Crystal, Symmetry, Method, Atomic volume [Å³/atom], measured
LiInP₂Se₆, P3̄1c, r2SCAN+rVV10, 24, -
CuFe₂Cr₃S₈, R3̄m, DFT-r2SCAN, 18, -
K₂MgB₇P₉, P1, r2SCAN+rVV10, 16, -
Rb₃ScBr₆, P3̄1c, DFT-PBE, 44, -
KIr2Ga2, I4/mmm, DFT-r2SCAN, 19, -
MoBe₁₂, I4/mmm, DFT-r2SCAN, 8, -
Na6Ga5As5O3, R3m, DFT-r2SCAN, 19, -
CrSO₄·H₂O, C2/c, DFT-PBE, 11, -
LiBeN, P4/nmm, DFT-PBE, 7, LiBeN (P21/c): volume = 8.58 Å³/atom (diffraction)
LiNi2OsO6, Pmn21, DFT-r2SCAN, 10, -
MoCrB₈, P2/m, DFT-PBE, 8, -
LaGaTeO6, P312, r2SCANh, 13, -
CsV₂Se₂F, P4/mmm, DFT-r2SCAN, 23, -
Hf(TeO3)F2, P-1, r2SCAN+rVV10, 12, -
LiCd₁₃Ti₆Cl₃₈, P1, r2SCAN+U+rVV10, 24, -
PbMg2I6, P-3m1, HSE06+D3, 35, -